Compound	Symmetry	System	Theory	Remark	Volume [Å³ per atom]	experiment
CrBaF6	No. 225	↑↑↓ spin order	optPBE-vdW	-	21.9	CrBaF6 (R-3m): volume = 13.83 Å³/atom (diffraction)
InFe2Ti2	No. 127	-	r²SCAN	doubtful	15.6	-